DFT results

Cs3Rb2S5C5N5 (space group No. 8) | DFT (r2SCAN) | atomic volume: 26.6 Å³/atom
potassium hexafluorovanadate(V) (KVF6) (space group No. 148) | r²SCAN+rVV10 | atomic volume: 13.3 Å³/atom
Al5CrTi2 (space group No. 139) | DFT (PBE) | atomic volume: 15.4 Å³/atom
PtTcTi4B2 (space group No. 140) | DFT (r2SCAN) | atomic volume: 13.4 Å³/atom
BeSiO3 (space group Pbcm) | hybrid DFT (HSE06) | atomic volume: 10.6 Å³/atom
Li5PO (space group No. 36) | r²SCAN+rVV10 | atomic volume: 11.5 Å³/atom
gadolinium oxide fluoride (GdOF) (space group No. 189) | DFT (r2SCAN) | atomic volume: 12.7 Å³/atom
RuW (space group No. 123) | DFT (r2SCAN) | atomic volume: 15.0 Å³/atom
CrLi2H4 (space group No. 55) | DFT (r2SCAN) | atomic volume: 8.0 Å³/atom
TlSe-type InKS2 (space group No. 140) | hybrid DFT (HSE06) | atomic volume: 26.1 Å³/atom; vs measured: InKS2 (C2/c): volume = 27.91 Å³/atom (diffraction)
hydrated lime (Ca(OH)2) (space group No. 43) | r²SCAN+rVV10 | atomic volume: 10.2 Å³/atom; vs measured: Ca(OH)2 (P-3m1): volume = 10.96 Å³/atom (298 K, diffraction)
Ir6GdB3 (space group No. 174) | DFT (r2SCAN) | atomic volume: 13.4 Å³/atom
CrCoCu2O4 (space group No. 164) | r²SCAN+U | atomic volume: 10.3 Å³/atom
Fe5Cu3S8 (space group No. 26) | DFT (r2SCAN) | atomic volume: 18.3 Å³/atom
CuCs2P (space group No. 63) | hybrid DFT (HSE06) | atomic volume: 33.6 Å³/atom
AlNaTe2 (space group No. 140) | HSEsol | atomic volume: 28.1 Å³/atom